Formula & Symmetry & Functional & Remark & Formation energy [eV/atom] & experiment \\
\hline
PbCuAsS3 & Pmn21 & BLYP & - & -0.3 & - \\
CeIr2 & Fd-3m & AM05 & - & -0.7 & - \\
ZrAu2 & I4/mmm & HSE06 & - & -0.6 & - \\
L21 Cu2MnAl & - & B3LYP & - & -0.2 & - \\
rock-salt LaS & Fm-3m & r2SCAN & - & -2.4 & formation enthalpy = -456 kJ/mol (298 K) \\
indium vanadate (InVO4) & Cmcm & r2SCAN & - & -2.3 & - \\
NaCl-type calcium telluride & - & SCAN & - & -1.8 & formation enthalpy = -263.6 kJ/mol (B1, 298.15 K) \\
Cr5Ge3 & I4/mcm & r2SCAN0 & - & -0.1 & - \\
tetragonal TlSe & I4/mcm & BEEF-vdW, with its ensemble's spread & - & -0.3 & formation enthalpy = -14.65 kcal/mol (298 K) \\
CaTi2O4-type magnesium chromite & - & r2SCAN & - & -2.6 & MgCr2O4 (spinel, Fd-3m): formation enthalpy = -1771.1 kJ/mol (298 K) \\
CsCl-type LaAg & Pm-3m & BLYP & - & -0.4 & - \\
DyCuGe & P6_3mc & BEEF-vdW & - & -0.7 & - \\
antimonselite (antimony triselenide) & - & PBE & - & -0.3 & formation enthalpy = -127 kJ/mol (orthorhombic) \\
rhombohedral vanadium(III) oxide & - & revPBE+D3 & - & -2.1 & formation enthalpy = -296 kcal/mol (298 K) \\
CaIrO3 & Cmcm & vdW-DF2 & - & -2.0 & - \\
spinel iron(II) chromite & - & r2SCAN+D4 & - & -2.2 & formation enthalpy = -1446 kJ/mol (298 K) \\
Cu3CdTi4O12 & Im-3 & RPBE & - & -1.9 & - \\
KV4O10 & Cmcm & RPBE & it relaxed far from the starting structure & -2.2 & - \\
SrCd2Sb2 & P-3m1 & LAK & - & -0.6 & - \\
antifluorite sodium selenide & - & r2SCAN-L & - & -1.2 & formation enthalpy = -342 kJ/mol (298 K, thermochemical tables) \\
ScOs2 & P63/mmc & B3LYP & - & -0.5 & - \\
CsLaP4O12 & P21 & RPBE & - & -2.3 & - \\
PdPb2 & I4/mcm & revPBE+D3 & - & -0.2 & - \\
boron nitride (BN) & F-43m & LDA & - & -1.6 & formation enthalpy = -266.1 kJ/mol (cubic (c-BN), 298 K) \\